Calculated properties

Compound; Symmetry; System; Theory; Remark; Result; experimental value
rocksalt SnTe; Fm-3m; at 6 GPa; DFT (PBEsol); without LO-TO splitting; highest Γ-point phonon frequency 78 1/cm; SnTe (rock salt, Fm-3m) at ambient pressure: zone-centre TO phonon = 3.2 meV, or 25.8 cm⁻¹ (4 K)
PbTiO3; P4mm; at 8 GPa; DFT (PBE); -; atomic volume 12.2 Å3/atom; PbTiO3 (P4mm) at ambient pressure: volume = 12.67 Å³/atom (158 K, diffraction)
rocksalt ZrC; -; +3% biaxial strain in the (001) plane; DFT (PBEsol); -; "ρ 6.428 g cm⁻³; mean nearest-neighbour (NN) spacing 2.306 Å; shortest C nearest-neighbour distance 2.306 Å; maximum first-shell C–neighbour separation r_max 2.405 Å; lattice strain perpendicular to the (001) planes -1.206 %"; unstrained ZrC (NaCl type, Fm-3m): density = 6.63 g/cm³ (theoretical density)
Ir; -; -; r2SCAN meta-GGA; -; atomic volume 14.2 Å3/atom; volume = 14.15 Å³/atom (diffraction)